Calculated properties

- (100) LaTaO4 surface (#119), 6.0 Å thick: DFT (PBEsol) electron affinity 3.43 eV
- (110) zinc blende AlP surface (#216), 7.7 Å thick: DFT-LDA electron affinity 4.62 eV
- (10-10) CdS surface (#186), 10.9 Å thick: HSE06 hybrid DFT electron affinity 4.25 eV [observed: CdS (wurtzite, P63mc): electron affinity = 4.73 eV]
- wurtzite GaN (P63mc), (10-10) surface, 8.3 Å film: DFT (PBEsol) electron affinity 4.08 eV [observed: electron affinity = 4.06 eV ((10-10) face, scanning tunnelling spectroscopy in vacuum)]
- 2H-WS2 (#194), 2D sheet, 5 ML: rev-vdW-DF2 electron affinity 4.28 eV [observed: WS2 (R3m): electron affinity = 3.62 eV (film, 1 layer, inverse photoemission with UPS)]
- (100) rutile HfO2 surface, 9.7 Å thick: DFT (PBEsol) electron affinity 3.73 eV [observed: HfO2 (phase not stated): electron affinity = 2.5 eV]
- MgPbO2 (P4mm), sheet, 2 layers: rev-vdW-DF2 (remark: doubtful) electron affinity 2.79 eV
- (11-20) Ga3In2Sb5 surface (#160), 8.9 Å thick: DFT (PBEsol) electron affinity 3.98 eV